ordered Sc<sub>0.5</sub>In<sub>0.5</sub>N [R-3m], under biaxial strain of -2% in the (0001) plane | DFT (PBEsol) (remark: without LO-TO splitting) | maximum zone-center phonon frequency (no LO-TO splitting) 605 cm-1
FePtPdNi [Pmmm], under biaxial strain of -3.6% in the (010) plane | DFT (PBE) | volume 13 Å³ per atom
Pb2TeS [Fmmm], at 4 GPa | PET-OMat-S (machine-learned potential) | volume 27 Å³ per atom
ZrMoN<sub>2</sub> [P3m1], sheared by +2.25% between the [0001] and [1-100] axes | DFT (PBEsol) | D(E) averaged from about 0.4 eV below to about 0.4 eV above E<sub>F</sub> 0.406 states/eV per atom | strain energy 3.904 meV atom⁻¹ | shearing stress 5.019 GPa
InGaAlN<sub>3</sub> [Cm] | MACE-MPA-0 (machine-learned potential) | isotropic shear modulus μ (Hill approximation) 85.51 GPa | E<sub>VRH</sub> 217.9 GPa | VRH Poisson's ratio 0.274 | theoretical Vickers hardness (H<sub>v</sub>, empirical model) 12.91 GPa | v<sub>L</sub> (polycrystal) 7.004 km s⁻¹ | speed of sound (shear waves, polycrystal) 3.905 km s⁻¹
WMoS<sub>2</sub>Te<sub>2</sub> [Cm], under biaxial strain of -0.75% in the (100) plane | GW (G0W0 from PBEsol) | calculated direct band gap 1.492 eV
AuAlC<sub>2</sub>O<sub>6</sub> [R-3] | DFT (LDA) | volume 10 Å³ per atom
ordered In<sub>0.5</sub>Ga<sub>0.5</sub>N [P3m1] | DFT (r2SCAN) | volume 14 Å³ per atom
PbRu<sub>2</sub>HfO<sub>6</sub> [P4/mmm] | MACE-MPA-0 (machine-learned potential) | formation energy per atom -1.3 eV/atom
SRO (SrRuO<sub>3</sub>) [Cmcm] | DFT (LDA) | formation energy per atom -2.2 eV/atom
ordered Si<sub>0.5</sub>Ge<sub>0.5</sub> [Ama2], ε_[010] = +2%, uniaxial | HSE06@PBE | calculated E<sub>gap</sub> 0.9 eV; vs experimental value: Si0.5Ge0.5 (alloy, amorphous): optical gap = 1.43 eV (film, hydrogenated a-Si,Ge:H, about 50 at.% Ge, magnetron sputtered, Tauc plot)
ScBN<sub>2</sub> [P3m1] | vdW-DF | orientationally averaged effective hole mass (harmonic average) 1.279 m0
tungsten disulfide (WS<sub>2</sub>), two-dimensional structure | DFT (PBE) | unit-cell parameter a 3.186 angstrom | average nearest-neighbor distance ⟨d<sub>NN</sub>⟩ 2.420 angstrom | thickness t measured between outermost atomic centres 3.146 angstrom | smallest first-neighbour distance of sulfur 2.420 angstrom | maximum distance from S to its first-shell neighbors 2.420 angstrom
Co<sub>3</sub>Au<sub>3</sub>Sn<sub>2</sub> [P-6m2], under biaxial strain of +1.5% in the (0001) plane | PET-OMat-S (machine-learned potential) | strain energy 2.426 meV atom⁻¹ | average in-plane stress (σ<sub>xx</sub> + σ<sub>yy</sub>)/2 (tensile > 0) 1.588 GPa
ordered Ge<sub>0.875</sub>Si<sub>0.125</sub> [C2/m] | DFT (PBEsol) | volume 23 Å³ per atom
1T-iridium ditelluride, ε_[11-20] = +1.5%, uniaxial | PBE+D3(BJ) | mean transverse strain ε<sub>trans</sub> -0.564 %
delta′-Ti2N [I41/amd], -2.4% biaxial strain in the (001) plane, other dimensions held | DFT (PBEsol) | average nearest-neighbor distance ⟨d<sub>NN</sub>⟩ 2.010 angstrom | smallest first-neighbour distance of nitrogen 2.010 angstrom | maximum distance from N to its first-shell neighbors 2.033 angstrom
AuBiO<sub>2</sub> [P4mm] | DFT (PBEsol) | volume 15 Å³ per atom
CoPd<sub>2</sub>NiGe<sub>4</sub> [Pm] | DFT (PBEsol) | unit-cell parameter a 5.560 angstrom | lattice constant b 3.424 angstrom | c 6.057 angstrom | density 8.944 g/cm³ | average nearest-neighbor distance ⟨d<sub>NN</sub>⟩ 2.394 angstrom | conventional unit cell angle β 90.12 °
hexagonal vanadium diboride | DFT (PBE) | D(E) averaged from about 0.2 eV below to about 0.2 eV above E<sub>F</sub> 0.412 states/eV per atom | average Fermi velocity 4.815 10⁵ m/s
ordered Ge<sub>0.25</sub>Si<sub>0.75</sub>O<sub>2</sub> [P3] | RPBE | orientationally averaged effective hole mass (harmonic average) 1.886 m0
MgCdSn<sub>2</sub>O<sub>4</sub> [P4mm], using the MgCdZn<sub>2</sub>O<sub>4</sub> cell parameters | DFT (LDA) | average nearest-neighbor distance ⟨d<sub>NN</sub>⟩ 1.971 angstrom | ⟨d⟩ from the Sn site to its 6 NNs 2.296 angstrom
YSc<sub>2</sub>In<sub>2</sub>N<sub>5</sub> [Immm] | SevenNet-0 (machine-learned potential) (remark: without LO-TO splitting) | maximum zone-center phonon frequency (no LO-TO splitting) 551 cm-1
Cu2InScO4 [P-3m1] | GLLB-SC | m<sub>e</sub>* 0.52 m0
orthorhombic Cd2SbNbAs4 [No. 25] | optB86b-vdW | calculated E<sub>gap</sub> 0.0 eV
FeSiAs [F-43m] | DFT (PBE) (remark: without LO-TO splitting) | maximum zone-center phonon frequency (no LO-TO splitting) 258 cm-1
CoNiSi4 [P4/mmm] | DFT (PBE) (remark: without LO-TO splitting) | maximum zone-center phonon frequency (no LO-TO splitting) 413 cm-1
PdNi<sub>2</sub> [I4/mmm], ferromagnetically ordered | DFT (PBEsol) | D(E) averaged from about 0.4 eV below to about 0.4 eV above E<sub>F</sub> 1.520 states/eV per atom | spin polarization near the Fermi level -66.50 % | highest spin moment of any atom 0.781 Bohr magnetons
ScGa<sub>2</sub>Al<sub>3</sub>N<sub>6</sub> [Cm] | DFT (PBE) | density 4.157 g/cm³ | average nearest-neighbor distance ⟨d<sub>NN</sub>⟩ 1.924 angstrom | unit-cell parameter a 16.83 angstrom | lattice constant b 3.220 angstrom | c 5.152 angstrom | conventional unit cell angle β 90.36 °
ZrMo2O8 [P-3m1], -0.75% biaxial strain in the (0001) plane | DFT (PBEsol) | calculated direct band gap 2.884 eV
gallium nitride (GaN) | MS2 | volume 12 Å³ per atom; vs experimental value: volume = 11.52 Å³/atom (diffraction)
BaCaRuO<sub>4</sub> [I4mm], under biaxial strain of -1% in the (001) plane | DFT (PBEsol) | calculated E<sub>gap</sub> 0.0 eV